Simulation summary

crystal & space group & functional & remark & ΔH$_{f}$ [eV atom⁻¹] & observed \\
\hline
orthorhombic AgZn$_{4}$ & #71 & PET-MAD-S 1.6 (machine-learned potential) & - & -0.01 & - \\
Ga7Al3 & C2/m & DFT (LDA) & doubtful: it includes the strain energy of another functional's geometry & 0.06 & - \\
monoclinic TiNiSnS$_{3}$ & #11 & DFT (r2SCAN) & doubtful: it includes the strain energy of another functional's geometry & -0.90 & - \\
Ti2GaGe3 & Amm2 & DFT (r2SCAN) & - & -0.46 & - \\
rhombohedral TiGa$_{3}$O$_{6}$ & #146 & rVV10 & doubtful: it includes the strain energy of another functional's geometry & -2.17 & - \\
orthorhombic Ag$_{7}$AuSn & #44 & DFT-PBEsol & - & -0.04 & - \\
tetragonal YOCl & P4/nmm & DFT (r2SCAN) & - & -3.46 & formation enthalpy = -1005 kJ/mol (powder, 298 K, solution calorimetry in 4 N HCl) \\
rhombohedral Ba$_{2}$SrCa & #160 & hybrid DFT (HSE06) & doubtful: it includes the strain energy of another functional's geometry & 0.04 & - \\
cubic Fe$_{3}$CoN$_{4}$ & #215 & DFT-PBEsol & - & -0.27 & - \\
VCr2C2 & Cmc21 & DFT (r2SCAN) & - & -0.19 & - \\
tetragonal TaCu$_{2}$Al & #123 & optB88-vdW & doubtful: it includes the strain energy of another functional's geometry & -0.07 & - \\
WNi3Ru & Cm & DFT (r2SCAN) & - & 0.02 & - \\
cubic CsRbCdNiF$_{6}$ & #216 & AM05 & not the ground state; doubtful: it includes the strain energy of another functional's geometry & -2.21 & - \\
hexagonal Hf$_{3}$Cr$_{3}$As$_{2}$P & #174 & DFT (r2SCAN) & - & -0.66 & - \\
Mn2Co3Si & Cmmm & DFT (r2SCAN) & - & -0.36 & - \\
trigonal Pb$_{5}$SnS$_{4}$Se$_{2}$ & #164 & DFT (r2SCAN) & - & -0.62 & - \\
trigonal Ba$_{2}$SrS$_{3}$ & #164 & AM05 & - & -2.24 & - \\
tetragonal Sc$_{2}$Cu$_{2}$In & #127 & DFT (LDA) & doubtful: it includes the strain energy of another functional's geometry & -0.43 & - \\
cubic Ti$_{6}$Ga$_{2}$Se & #225 & TM & - & -0.33 & - \\
BaH2TeO2F4 & Pmn21 & rMS-RPBEl & doubtful: it includes the strain energy of another functional's geometry & -1.96 & - \\
orthorhombic Pb$_{4}$Sn$_{2}$S$_{2}$Te$_{3}$Se & #38 & MACE-MPA-0 (machine-learned potential) & - & -0.39 & - \\
rhombohedral Ta$_{3}$WC$_{3}$ & #160 & DFT (r2SCAN) & - & -0.46 & - \\
monoclinic MgCdZn$_{4}$P$_{4}$ & #12 & hybrid DFT (HSE06) & doubtful: it includes the strain energy of another functional's geometry & -0.30 & - \\
orthorhombic BaCaCdAsBi & #36 & SG4 & doubtful: it includes the strain energy of another functional's geometry & -0.83 & - \\
monoclinic Ti$_{3}$Ta$_{2}$C$_{4}$ & #12 & DFT-PBEsol & - & -0.86 & - \\
orthorhombic HfPd$_{8}$Al$_{2}$ & #71 & hybrid DFT (HSE06) & doubtful: it includes the strain energy of another functional's geometry & -0.90 & - \\
Mg3SSe2 & Immm & BEEF-vdW & doubtful: it includes the strain energy of another functional's geometry & -1.33 & - \\
CaMgP2Te6 & R3 & DFT (LDA) & doubtful: it includes the strain energy of another functional's geometry & -0.41 & - \\
orthorhombic Sc$_{4}$HfN$_{5}$ & #71 & PET-OMAD-S (machine-learned potential) & - & -2.13 & - \\
monoclinic Ti$_{3}$Fe$_{5}$RuSiGe$_{2}$ & #8 & PET-OMat-S+D3(BJ) (machine-learned potential) & - & -0.66 & - \\
tetragonal Sc$_{2}$TiSnN & #123 & DFT-PBEsol & - & -1.19 & - \\
tetragonal Y$_{4}$HfTiIr$_{2}$Si$_{4}$ & #121 & SevenNet-0 (machine-learned potential) & - & -0.88 & - \\